DFT results

| compound | space group | method | result | experiment |
|---|---|---|---|---|
| K2MgBr2Cl2 | I4/mmm, #139 | HSE06 | calculated least direct gap 5.83 eV; calculated band gap with spin-orbit coupling 5.67 eV | - |
| K7CaY2B15O30 | R32, #155 | HSE06 | calculated least direct gap 6.17 eV; calculated band gap with spin-orbit coupling 6.15 eV | - |
| LiCr2VO6 | R3 | r2SCAN+U | calculated least direct gap 1.27 eV | - |
| RbAuPSeS2 | C2/m | HSE06 | calculated least direct gap 2.32 eV; calculated band gap with spin-orbit coupling 2.21 eV; calculated least direct gap with spin-orbit coupling 2.24 eV | - |
| Cs3Rb2KF6 | C2/m, #12 | HSE06 | calculated least direct gap 7.55 eV; calculated band gap with spin-orbit coupling 7.50 eV | - |
| YBi2S4Cl | C2/m | HSE06 | calculated least direct gap 2.75 eV; calculated band gap with spin-orbit coupling 1.97 eV; calculated least direct gap with spin-orbit coupling 2.26 eV | - |
| salesite (copper(II) hydroxide iodate) | - | HSE06 | calculated least direct gap 4.10 eV; calculated band gap with spin-orbit coupling 4.07 eV | - |
| tellurium(IV) oxide | C2, #5 | HSE06 | calculated least direct gap 4.35 eV; calculated band gap with spin-orbit coupling 4.22 eV; calculated least direct gap with spin-orbit coupling 4.29 eV | TeO2 (alpha-TeO2 (paratellurite), P41212): smallest direct gap = 3.79 eV (powder, diffuse reflectance spectroscopy); TeO2 (α, P41212): optical gap = 3.75 eV |
| TlCeMo2O8 | P-3m1, #164 | HSE06 | calculated least direct gap 2.98 eV | - |
| C7H5ONS | P21, #4 | HSE06 | calculated least direct gap 4.32 eV; calculated band gap with spin-orbit coupling 4.08 eV | - |
| Bi2Ge3O9 | P63/m, #176 | GW (G0W0 from r2SCAN) | calculated least direct gap 5.36 eV; quasiparticle weight at valence top 0.78; quasiparticle weight at conduction bottom 0.83; calculated band gap with spin-orbit coupling 5.20 eV; calculated least direct gap with spin-orbit coupling 5.20 eV | - |
| K3Pu(PO4)2 | P21/m, #11 | HSE06 | calculated least direct gap 3.64 eV | - |
| C5H4N2O3S2 | P-1, #2 | HSE06 | calculated least direct gap 3.27 eV; calculated band gap with spin-orbit coupling 3.04 eV | - |
| ilmenite-type TiSnO3 | R-3, #148 | HSE06 | calculated least direct gap 2.35 eV; calculated band gap with spin-orbit coupling 1.88 eV; calculated least direct gap with spin-orbit coupling 2.30 eV | band gap = 1.82 eV (powder, diffuse reflectance) |
| RbCrOsO6 | P312, #149 | r2SCAN | calculated least direct gap 0.37 eV; calculated band gap with spin-orbit coupling 0.26 eV | - |
| IrPTe | Pmn21, #31 | HSE06 | calculated least direct gap 1.83 eV; calculated band gap with spin-orbit coupling 0.82 eV; calculated least direct gap with spin-orbit coupling 1.59 eV | - |
| SrAgP | I41md, #109 | HSE06 | calculated least direct gap 0.85 eV; calculated band gap with spin-orbit coupling 0.55 eV | - |
| KCuI2Br6 | P-1, #2 | HSE06 | calculated least direct gap 0.70 eV; calculated band gap with spin-orbit coupling 0.39 eV; calculated least direct gap with spin-orbit coupling 0.61 eV | - |
| Na3AgF7 | Cm, #8 | HSE06 | calculated least direct gap 1.22 eV | - |
| Pu3ICl7 | P3m1, #156 | HSE06 | calculated least direct gap 0.14 eV | - |
| YAg6F12 | R-3 | HSE06 | calculated least direct gap 0.33 eV | - |
| U(PO4)F | Pnma | r2SCAN+U | calculated least direct gap 1.84 eV; calculated band gap with spin-orbit coupling 1.65 eV | - |
| Na2Pb3S4 | C2/m, #12 | HSE06 | calculated least direct gap 2.12 eV; calculated band gap with spin-orbit coupling 1.78 eV; calculated least direct gap with spin-orbit coupling 1.78 eV | - |
| KNaZnS2 | C2/c, #15 | HSE06 | calculated least direct gap 3.52 eV; calculated band gap with spin-orbit coupling 3.51 eV | - |